PBE gives monoclinic Mo₂Ta₂W (C2/m, #12) (+1.5% biaxial strain in the (001) plane) a theoretical band gap of 0.00 eV.
PBEsol gives CsLaZr2Se6 (P-6m2) a density of states within about 0.2 eV of the Fermi level of 0.289 states/eV per atom.
PBEsol predicts that monoclinic Co₂Li₃NiO₆ (C2/m, #12) has a net moment of 0.08 μB per atom.
MACE-MPA-0 (machine-learned potential) predicts that TiWRu2 (P4/mmm) has a volume of 14.5 Å³ per atom.
PBE gives orthorhombic AsMg₂Mn₂P (Pnma, #62) a volume of 15.4 Å³ per atom.
PBE0@PBE predicts that HgZn3S4 (Pm) (at 6 GPa) has a theoretical smallest direct gap of 3.200 eV.
WC predicts that a sheet of Ga2SeS has a lowest optical phonon at the zone centre (negative if imaginary) of 102.5 cm⁻¹.
PBE predicts that monoclinic HfNbO₈Si₂ (P2, #3) (-2.4% uniaxial strain along [100]) (remark: doubtful: the average over energy may be far from the value at the Fermi level itself, and can even change the other way) has a density of states within about 0.4 eV of the Fermi level of 0.308 states/eV per atom.
PBE predicts that MoCd3 (Pm-3m) has a bulk modulus of 103 GPa.
PBE predicts that rhombohedral AgCo₂Cu₂ (R3̄m, #166) (-1.2% biaxial strain in the (0001) plane) has a volume of 12.6 Å³ per atom.
PBEsol predicts that monoclinic Si₇Sn (Cm, #8) (on the lattice of Si7Ge) (remark: doubtful) has a density of states within about 0.2 eV of the Fermi level of 0.044 states/eV per atom.
SCAN predicts that Pb2HfTiO6 (P4mm) (-1% biaxial strain in the (001) plane) (remark: doubtful) has a mean electron mass of 1.05 electron masses.
WC predicts that cubic Fe₃Zn (Pm3̄m, #221) (on the lattice of Fe3Ag) has a density of states within about 0.2 eV of the Fermi level of 0.782 states/eV per atom, a mean Fermi velocity of 2.799 10⁵ m/s, a spin polarisation near the Fermi level of -45.33 % and a largest spin moment on one atom of 2.547 μB.
PBE predicts that tetragonal As₃Ba₂PPd₄ (P4mm, #99) (+1% biaxial strain in the (110) plane) has a volume of 22.6 Å³ per atom.
HSE06 predicts that orthorhombic Nb₂O₈TaV (Cmmm, #65) has a net moment of 0.32 μB per atom.
PBE+D3(BJ) predicts that orthorhombic LaTe₃ (lanthanum tritelluride) (Cmcm, #63) (+1% uniaxial strain along [010]) has a lattice constant a of 4.376 Å, a lattice constant b of 26.27 Å, a lattice constant c of 4.368 Å, a density of 6.901 g/cm³, a mean distance to the nearest neighbour of 3.161 Å and a shortest distance from Te to its first shell of neighbours of 3.091 Å. Measurements on LaTe3 (Cmcm) find a = 4.392, b = 26.245, c = 4.417 Å (powder XRD, on the paper's own axes). Measurements on unstrained LaTe3 (orthorhombic (pseudotetragonal), Cmcm) find a density of 6.88 g/cm³.